Calculated properties

CuAu-ordered Ga2PAs, -3% biaxial strain in the (001) plane / PET-OMAD-S (machine-learned potential) / volume: 20.7 Å³/atom
zinc blende BeSe / HSE06@PBE / theoretical E_gap: 3.44 eV; vs measured: band gap = 4.2 eV
rock salt TaC, at 5 GPa / PBEsol / bulk modulus B0: 368 GPa; vs measured: TaC (Fm-3m) at ambient pressure: bulk modulus = 344 GPa (room-temperature experiment of Brown et al. 1966)
Nb3CN2 (I4/mmm) / PET-OMat-S (machine-learned potential) / bulk modulus B0: 274 GPa
rock-salt CsF (Fm-3m), at 6 GPa / PBEsol (remark: without LO-TO splitting) / highest phonon wavenumber at q = 0 (without LO–TO splitting): 178 cm^-1; vs measured: CsF (Fm-3m): highest zone-centre phonon = 127 cm⁻¹ (film, far-infrared transmission)
body-centered cubic Rb, at 8 GPa / AM05 / electronic DOS in a window of about ±0.2 eV centered on the Fermi energy: 0.993 states/eV per atom / mean Fermi speed: 5.198 10⁵ m/s
Sc2InN3 (P-3m1) / SCAN / electron band mass: 0.54 m0
ScAg2 (I4/mmm) / r2SCAN / resistivity ρ at 300 K: 9.1 micro-ohm cm